{"compound": "C3N3Cl3", "space_group": "C2/c", "method": "r2SCAN+rVV10", "mean atomic volume [Å^3/atom]": 16.6, "experiment": "C3N3Cl3 (Pmmn): volume = 21.63 Å³/atom (diffraction)"}
{"compound": "MnTe", "space_group": "Pnma", "method": "r2SCAN+rVV10", "mean atomic volume [Å^3/atom]": 29.8, "experiment": "MnTe (P63/mmc): volume = 25.25 Å³/atom (diffraction)"}
{"compound": "intermetallic Mo4Al", "space_group": "I4/m", "method": "DFT-r2SCAN", "mean atomic volume [Å^3/atom]": 15.4}
{"compound": "Mg3NpN4 (magnesium neptunium nitride)", "space_group": "I4/mmm", "method": "DFT-r2SCAN", "mean atomic volume [Å^3/atom]": 11.2}
{"compound": "Mn2Pd8Te (manganese palladium telluride)", "space_group": "C2/m", "method": "DFT-r2SCAN", "mean atomic volume [Å^3/atom]": 15.6}
{"compound": "PbBeF4 (lead beryllium fluoride)", "space_group": "I41/amd", "method": "DFT-r2SCAN", "mean atomic volume [Å^3/atom]": 14.4, "experiment": "PbBeF4 (Pnma): volume = 12.91 Å³/atom (diffraction)"}
{"compound": "SrFePtO6 (strontium iron platinum oxide)", "space_group": "P312", "method": "DFT-r2SCAN", "mean atomic volume [Å^3/atom]": 13.2}
{"compound": "Ba3Sb2O7", "space_group": "I4/mmm", "method": "DFT-r2SCAN", "mean atomic volume [Å^3/atom]": 16.4}
{"compound": "intermetallic Y4Fe4Al", "space_group": "C2/m", "method": "DFT-r2SCAN", "mean atomic volume [Å^3/atom]": 21.0}
{"compound": "intermetallic Pd2NiAl", "space_group": "Fm-3m", "method": "DFT-r2SCAN", "mean atomic volume [Å^3/atom]": 13.3}
{"compound": "Ti3P-type La3Ge", "space_group": "P42/n", "method": "DFT-r2SCAN", "mean atomic volume [Å^3/atom]": 32.3}
{"compound": "intermetallic Ba2AgAu6Sn", "space_group": "C2/m", "method": "DFT-r2SCAN", "mean atomic volume [Å^3/atom]": 26.1}
{"compound": "intermetallic Ag5Zn6", "space_group": "Immm", "method": "DFT-r2SCAN", "mean atomic volume [Å^3/atom]": 16.0}
{"compound": "K6MgTe4 (potassium magnesium telluride)", "space_group": "P63mc", "method": "r2SCAN+rVV10", "mean atomic volume [Å^3/atom]": 39.4}
{"compound": "LaBO3", "space_group": "P-1", "method": "DFT-r2SCAN", "mean atomic volume [Å^3/atom]": 13.1, "experiment": "LaBO3 (Pnma): volume = 12.39 Å³/atom (296 K, diffraction)"}
{"compound": "Ba2LaPt", "space_group": "Amm2", "method": "r2SCAN+rVV10", "mean atomic volume [Å^3/atom]": 42.6}
{"compound": "Sr2Cu6Sb5 (strontium copper antimonide)", "space_group": "I4/mmm", "method": "DFT-r2SCAN", "mean atomic volume [Å^3/atom]": 21.7}
{"compound": "intermetallic La6MgCu", "space_group": "I4/mmm", "method": "DFT-r2SCAN", "mean atomic volume [Å^3/atom]": 33.2}
{"compound": "Al5P3S3", "space_group": "Pmm2", "method": "DFT-r2SCAN", "mean atomic volume [Å^3/atom]": 21.3}
{"compound": "intermetallic La3Ru2Ga9", "space_group": "Immm", "method": "DFT-r2SCAN", "mean atomic volume [Å^3/atom]": 19.2}
{"compound": "CaLa2BiN (calcium lanthanum bismuth nitride)", "space_group": "P4/mmm", "method": "r2SCAN+rVV10", "mean atomic volume [Å^3/atom]": 25.5}
{"compound": "Li2MoO3(TeO3)", "space_group": "P21/c", "method": "DFT-r2SCAN", "mean atomic volume [Å^3/atom]": 12.2, "experiment": "volume = 12.17 Å³/atom (293 K, diffraction)"}
{"compound": "ScZr5Zn4", "space_group": "P4/mmm", "method": "DFT-r2SCAN", "mean atomic volume [Å^3/atom]": 19.5}
{"compound": "Cs3AsO3S", "space_group": "P21/m", "method": "r2SCAN+rVV10", "mean atomic volume [Å^3/atom]": 25.2}